Calculated properties

## hexagonal Nd₃Ga₃Ge₂O₁₀S₃ in P-62c, No. 190
vdW-DF-cx results
enthalpy of formation: -2.22 eV/atom

## orthorhombic LaScO₃ in Pnma, No. 62
vdW-DF-cx results
enthalpy of formation: -3.70 eV/atom

## orthorhombic CsCdAuS₂ in Cmme, No. 67
vdW-DF-cx results
enthalpy of formation: -0.76 eV/atom

## Sm2Ti2O5S2 in I4/mmm
vdW-DF-cx results
enthalpy of formation: -3.03 eV/atom

## GdScS3 in Pnma
DFT (PBE) results
enthalpy of formation: -2.02 eV/atom

## orthorhombic HgCl₂ in Pnma, No. 62
optB88-vdW results
enthalpy of formation: -0.77 eV/atom
expt.: formation enthalpy = -230.1 kJ/mol, or -0.7949 eV/atom (orthorhombic, 298 K)

## cubic SrF₂
revTPSS results
enthalpy of formation: -3.91 eV/atom
expt.: formation enthalpy = -1215 kJ/mol (298 K)

## Heusler Co₂FeGe
DFT (PBE) results
enthalpy of formation: -0.15 eV/atom
expt.: formation enthalpy = -46.39 kJ/mol (powder, 298 K, high-temperature direct synthesis calorimetry)

## monoclinic Gd(NO₃)(OH)₂ in P2₁, No. 4
RPBE results
remark: it relaxed far from the starting structure
enthalpy of formation: -1.34 eV/atom

## C15 TaV₂ in Fd-3m, No. 227
HSE06+D3 results
enthalpy of formation: -0.15 eV/atom

## orthorhombic SrH₂
BLYP results
enthalpy of formation: -0.59 eV/atom
expt.: formation enthalpy = -177 kJ/mol (α, PbCl2 type, 298 K)

## pyrite-type RuS₂ in Pa-3, No. 205
revPBE results
enthalpy of formation: -0.45 eV/atom
expt.: formation enthalpy = -47 kcal/mol (298 K)

## orthorhombic perovskite BaZrS₃
rev-vdW-DF2 results
enthalpy of formation: -1.97 eV/atom

## bismuthinite (Bi₂S₃)
HSEsol results
enthalpy of formation: -0.38 eV/atom
expt.: formation enthalpy = -143.03 kJ/mol, or -0.29648 eV/atom (298.15 K)

## tetragonal Na₃MoO₄Cl in P4/nmm, No. 129
RPBE results
enthalpy of formation: -1.97 eV/atom

## brownmillerite Ca₂Fe₂O₅
vdW-DF3-opt2 results
enthalpy of formation: -2.28 eV/atom
expt.: formation enthalpy = -511.3 kcal/mol (298 K)